CaI2 [P-3m1] | HSE06+D3 | atomic volume: 38.1 Å^3/atom
Cs2MgGe3Se8 [P212121] | r2SCAN-L | atomic volume: 32.3 Å^3/atom; vs lab value: volume 30.95 Å³/atom (293 K, diffraction)
α-Sb2Te3 | PET-MAD (a learned potential that was trained on r2SCAN), at its own relaxed structure and not DFT's | atomic volume: 34.1 Å^3/atom; vs lab value: volume 31.97 Å³/atom (302 K, diffraction)
La3Ni [Pnma] | optB88-vdW | atomic volume: 29.7 Å^3/atom
Nb3Se5Cl7 [P21/m] | PBE (remark: it relaxed far from the starting structure) | atomic volume: 31.7 Å^3/atom; vs lab value: volume 24.81 Å³/atom (diffraction)
millerite (NiS) [R3m] | r2SCANh | atomic volume: 14.5 Å^3/atom; vs lab value: volume 14.02 Å³/atom (diffraction)
Sb2O5 [C2/c] | PET-MAD (a learned potential that was trained on r2SCAN), at its own relaxed structure and not DFT's | atomic volume: 11.6 Å^3/atom; vs lab value: volume 11.37 Å³/atom (diffraction)
rock-salt EuO | LDA | atomic volume: 14.7 Å^3/atom; vs lab value: volume 17.01 Å³/atom (diffraction)
SrIn2As2 [P63/mmc] | optB88-vdW | atomic volume: 29.0 Å^3/atom
filled skutterudite LaOs4Sb12 | SCAN | atomic volume: 23.7 Å^3/atom
cubic Ag2WO4 | RPBE | atomic volume: 16.2 Å^3/atom
CdSiO3 [P21/c] | LDA | atomic volume: 12.2 Å^3/atom; vs lab value: volume 12.62 Å³/atom (293 K, diffraction)
enargite-type Cu3PS4 | optB86b-vdW | atomic volume: 17.3 Å^3/atom; vs lab value: volume 17.52 Å³/atom (diffraction)
K3YF6 [P21/c] | r2SCAN+D4 | atomic volume: 18.3 Å^3/atom
RuO2 [P42/mnm] | PET-OMat (a learned potential that was trained on PBE), at its own relaxed structure and not DFT's | atomic volume: 10.6 Å^3/atom; vs lab value: volume 10.45 Å³/atom (diffraction)
α-V2O5 [Pmmn] | RPBE (remark: it relaxed far from the starting structure) | atomic volume: 17.8 Å^3/atom; vs lab value: volume 12.80 Å³/atom (292 K, diffraction)
cubic Laves phase MgCu2 | B3LYP | atomic volume: 15.1 Å^3/atom; vs lab value: volume 14.42 Å³/atom (diffraction)
Cu [Fm-3m] | MS2 | atomic volume: 11.3 Å^3/atom; vs lab value: volume 11.81 Å³/atom (diffraction)
Be3Al2Si6O18 beryl | revPBE+D3 | atomic volume: 11.9 Å^3/atom; vs lab value: volume 11.64 Å³/atom (diffraction)
TbScO3 [Pnma] | rev-vdW-DF2 | atomic volume: 12.3 Å^3/atom; vs lab value: volume 12.39 Å³/atom (diffraction)
3C-SiC [F-43m] | PBEsol, at 300 K with vibrations, on the crystal relaxed again in that | atomic volume: 10.4 Å^3/atom; vs lab value: volume 10.35 Å³/atom (diffraction)
BiTeI [P3m1] | PBE | atomic volume: 42.9 Å^3/atom
A15 V3Ga | r2SCAN+D3 | atomic volume: 13.6 Å^3/atom
alpha-Bi2O3 [P21/c] | PBE0 | atomic volume: 17.0 Å^3/atom; vs lab value: volume 16.47 Å³/atom (diffraction)
BaYb2CuO5 [Pnma] | r2SCAN+D3 | atomic volume: 13.1 Å^3/atom; vs lab value: volume 13.28 Å³/atom (diffraction)
ThSi2-type BaGe2 | HSE06 | atomic volume: 28.2 Å^3/atom; vs lab value: volume 27.76 Å³/atom (diffraction)
InSb-I | BLYP | atomic volume: 39.0 Å^3/atom; vs lab value: volume 33.98 Å³/atom (diffraction)
Pt2Si [I4/mmm] | PET-OMATPES (a learned potential that was trained on r2SCAN), at its own relaxed structure and not DFT's | atomic volume: 15.6 Å^3/atom; vs lab value: volume 15.49 Å³/atom (diffraction)
Pt2Al3 [P-3m1] | PBE | atomic volume: 16.3 Å^3/atom
ScF3 [Pm-3m] | vdW-DF2 | atomic volume: 17.1 Å^3/atom; vs lab value: volume 16.15 Å³/atom (300 K, diffraction)
alpha-Zr [P63/mmc] | rVV10 | atomic volume: 23.7 Å^3/atom; vs lab value: volume 23.28 Å³/atom (diffraction)
perovskite KNiF3 [Pm-3m] | HSEsol | atomic volume: 12.5 Å^3/atom